Computed values

According to PET-OMat-S (machine-learned potential), Cu2 Hg1 S2 Se2 Sn1 [Ama2] has a formation energy from the elements of -0.26 eV/atom.

According to r2SCAN, VO$_2$ (vanadium dioxide) [Cmcm] (biaxially strained by +2.25% in the (001) plane) has a mean atomic volume of 12.0 A^3/atom. As measured, unstrained VO2 (P21/c) has a volume of 9.84 Å³/atom (diffraction).